formula, space group, case, lab value, theory, remark, result
ScMoFe₄, F4̄3m, -, -, PET-OMat-S (machine-learned potential), -, longitudinal speed of sound in a polycrystal 5.002 km/s; transverse speed of sound in a polycrystal 2.816 km/s; elastic Debye temperature 396.1 K
Y3PdAg2, P-3m1, -, -, DFT-PBEsol, -, energy of formation -0.5 eV/atom
Fe₅NiGa₂, I4/mmm, "(100) biaxial strain, ε = -3%", -, DFT-r2SCAN, -, volume 11 Å³/atom
Ba₃P₂O₂S₆, P3̄m1, -, -, DFT-HSE06, -, calculated smallest direct gap 3.120 eV
GaRhF₆, R3̄, constrained to the InRhF₆ lattice, -, r2SCAN0, -, calculated band gap 5.0 eV
Sr₃SeTe₂, P3̄m1, -, -, DFT-PBEsol, -, mean electron mass 0.34 m_e
MgTi₅, P6̄m2, at 5 GPa, -, DFT-HSE06, -, density of states within about 0.2 eV of the Fermi level 0.499 states/eV per atom
Na₂ZnSiS₄, I4̄, -, -, r2SCAN+D3(BJ)-ATM, -, mean electronic relative permittivity 4.099; long-wavelength refractive index (mean over directions) 2.025; birefringence (extraordinary less ordinary index) -0.005
TaRhNi4, F-43m, -, -, SCAN+rVV10, doubtful: it includes the strain energy of another functional's geometry, energy of formation -0.3 eV/atom
HfZrCO, P4/mmm, -, -, PET-OMAD-S (machine-learned potential), without LO-TO splitting, top optical phonon 546 cm-1
NaSbSe₂, R3m, -, -, r2SCAN-L, -, volume 26 Å³/atom
Ta₂Mo, Fmmm, -, -, DFT-HSE06, -, density of states within about 0.2 eV of the Fermi level 0.730 states/eV per atom; mean Fermi velocity 6.618 10⁵ m/s
Ge₁₃C, I4̄m2, "(001) biaxial strain, ε = +2%", -, mBEEF, -, density of states within about 0.4 eV of the Fermi level 0.079 states/eV per atom
β-MoGe2, I4/mmm, -, -, PBEsol+DMFT, -, largest lasting moment of a d shell in the paramagnet 0.089 μB; largest instantaneous moment of a d shell 1.710 μB; mass enhancement of the quasiparticles 1.068
GaN (gallium nitride), P6₃/mmc, -, "GaN (hexagonal, P63mc): band gap 3.44 eV (298 K)", revPBE0, -, calculated smallest direct gap 3.772 eV
Y4CuAg3Sn2, Cm, -, -, GAM, doubtful: it relaxed to a cell whose proportions differ from the given one's by over 8%, density of states within about 0.4 eV of the Fermi level 0.735 states/eV per atom; energy of mixing from Y2Cu2Sn and Y2Ag2Sn in the Cmmm structure 15.38 meV/atom
CsKSb2O4, C2, -, -, DFT-PBEsol, -, lowest optical phonon at the zone centre (negative if imaginary) 50.54 cm⁻¹; mean electronic relative permittivity 3.604; long-wavelength refractive index (mean over directions) 1.899
PdNi₂Sn, P4/mmm, -, -, DFT-HSE06, -, elastic constant C33 235.5 GPa; elastic constant C44 92.50 GPa; Poisson's ratio (Hill average) 0.315; longitudinal speed of sound in a polycrystal 5.112 km/s; transverse speed of sound in a polycrystal 2.655 km/s; elastic Debye temperature 369.5 K
BN, Fmm2, -, "BN (hexagonal (h-BN), P63/mmc): smallest direct gap 6.4 eV (film, 300 K, photocurrent spectroscopy)", DD-PBE0, -, calculated smallest direct gap 6.760 eV
W₂RuNi, Pmm2, -1% [001] uniaxial strain, -, DFT-PBEsol, -, "mean Fermi velocity 3.614 10⁵ m/s; energy relative to the unstrained cell 1.577 meV/atom; uniaxial stress, positive in tension -3.609 GPa"
Sn₅S₂Se₂Te, R3m, "(101̄0) biaxial strain, ε = -1.2%", -, DFT-r2SCAN, doubtful: the cell's symmetry or starting geometry may have kept it from a lower structure, volume 27 Å³/atom
HfTiC, Fmmm, on the lattice of HfMoC, -, DFT-PBEsol, -, electron-phonon coupling constant λ 0.698; electrons' mean free path at 300 K 2.772 nm
Rh₄NiIrAl₆, I4/mmm, -, -, DFT-HSE06, -, energy of formation -1.2 eV/atom
Mg₂PtZn, Fm3̄m, -, -, DFT-PBEsol, -, volume 16 Å³/atom
Hf₂CSn MAX phase, P6₃/mmc, -, -, DFT-r2SCAN, -, lowest optical phonon at the zone centre (negative if imaginary) 53.29 cm⁻¹
MgSc2Se4, R-3m, -, -, r2SCAN+D3(BJ), -, lowest optical phonon at the zone centre (negative if imaginary) 20.30 cm⁻¹
MgHfZnGa, Pmmm, -, -, SCAN+rVV10, -, density of states within about 0.2 eV of the Fermi level 0.322 states/eV per atom; mean Fermi velocity 6.699 10⁵ m/s
Na₃Li₃TePo₂, Imm2, -, -, PET-MAD-S 1.6 (machine-learned potential), -, shear modulus (Hill average) 10.10 GPa; Young's modulus (Hill average) 26.17 GPa; highest zone-centre vibration of the computed cell 266.8 cm⁻¹; energy of mixing from Na6TePo2 and Li6TePo2 in the Immm structure 36.63 meV/atom; Poisson's ratio (Hill average) 0.295; longitudinal speed of sound in a polycrystal 2.937 km/s
Au₃PSSe₃, Cm, -, -, DFT-PBEsol, without LO-TO splitting, top optical phonon 416 cm-1
HfPtNiCu, Pmmm, -, -, DFT-r2SCAN, -, calculated band gap 0.0 eV
Sr₂Ir₂GaGe, P4mm, -, -, PET-OMAD-S (machine-learned potential), -, shear modulus (Hill average) 37.10 GPa; Young's modulus (Hill average) 88.99 GPa; elastic constant C11 133.1 GPa; elastic constant C12 33.03 GPa; elastic constant C13 28.03 GPa; elastic constant C33 49.91 GPa
Sr2PN, Cm, -, -, PET-OMAD-S (machine-learned potential), -, energy of formation -0.7 eV/atom